bcc Ta was studied in RPBE, where its volume equals 18.6 Å³/atom. When Ta (Im-3m) is measured, the volume is 18.01 Å³/atom (diffraction).
rock-salt HfC [Fm-3m] was studied in DFT (PBE), where its volume equals 12.5 Å³/atom.
Be [P63/mmc] was studied in DFT (PBEsol), where its volume equals 7.9 Å³/atom. In the lab, it shows a volume of 8.11 Å³/atom (diffraction).
Within DFT-LDA, NaSnAs [P63mc] is found to have a volume of 25.8 Å³/atom.
Within MACE-MPA-0 (machine-learned potential), TiZr2N3 [I4/mmm] is found to have a volume of 11.5 Å³/atom.
rhombohedral LiScS2 [R-3m, rhombohedral] (at 4 GPa) was studied in optB88-vdW, where its volume equals 16.9 Å³/atom.
fluorite-type AuIn2 was studied in DFT (r2SCAN), where its volume equals 23.6 Å³/atom. In experiments on it, the volume is 22.91 Å³/atom (diffraction).
Within DFT-LDA, wurtzite CdS [P6_3mc, hexagonal] is found to have a volume of 24.4 Å³/atom. Experimentally, it has a volume of 25.12 Å³/atom (diffraction).